DFT results

kagome Fe3Sn2 in R-3m, No. 166 was studied in PBE, where its magnetic moment equals 1.23 μB per atom. As measured, Fe3Sn2 (R-3m) has a net moment of 1.26 μB/atom (roughly, at 5 K, by magnetometry, on a single crystal).
Na2In2GeSe6 in Cc, No. 9 (on the r2SCAN+rVV10 structure) was studied in DD-RSH-CAM with spin-orbit coupling, where its calculated band gap equals 2.98 eV. Experiment gives it a band gap of 2.47 eV (monoclinic).
C14 ScFe2 was studied in r²SCAN0, where its spin moment of Sc equals 0.89 μB and its spin moment of Fe equals 3.15 μB.
CaB6 in Pm-3m was studied in revPBE+D3, where its formation energy equals -0.42 eV per atom. Experiment gives CaB6 (Pm-3m) a formation enthalpy of -28.6 kcal/mol (298 K).
BaFe12O19 in P63/mmc, No. 194 was studied in HSEsol, where its lattice constant a equals 5.842 Å and its lattice constant c equals 22.925 Å. When it is measured, a = 5.876, c = 23.17 Å (magnetoplumbite (M-type), 298 K).
BaLa2In2S7 in Pbam, No. 55 was studied in revPBE+D3, where its volume equals 23.8 Å³ per atom.
CeCo3B2 in P6/mmm, No. 191 was studied in r2SCAN, where its lattice constant a equals 5.124 Å and its lattice constant c equals 2.897 Å. Measurements on it find a = 5.057 Å (298 K).
Within vdW-DF3-opt2, Ba2SmInSe5 in Cmc21, No. 36 is found to have a formation energy of -1.68 eV per atom.
HoPt3 in Pm-3m was studied in rev-vdW-DF2, where its lattice constant a equals 4.082 Å. Experimentally, it has a = 4.064 Å (diffraction).
Within HSE06, L12 ScAl3 is found to have an isotropic shear modulus of 77.3 GPa, an isotropic Young's modulus of 181 GPa, an isotropic Poisson's ratio of 0.172, an elastic constant C11 of 196 GPa, an elastic constant C12 of 40.0 GPa and an elastic constant C13 of 40.0 GPa. Measurements on it find a shear modulus of 68 GPa (L1_2, 298 K), a Young's modulus of 166 GPa (L1_2, 298 K) and a Poisson's ratio of 0.201.
Within rev-vdW-DF2, δ-AlO(OH) in Pmn21, No. 31 is found to have an elastic constant C33 of 346 GPa, an elastic constant C44 of 168 GPa and an elastic constant C66 of 126 GPa.
shcherbinaite (V2O5) (on the r2SCAN+rVV10 structure) was studied in B3LYP, where its calculated band gap equals 3.53 eV. When it is measured, the band gap is 2.24 eV (single crystal).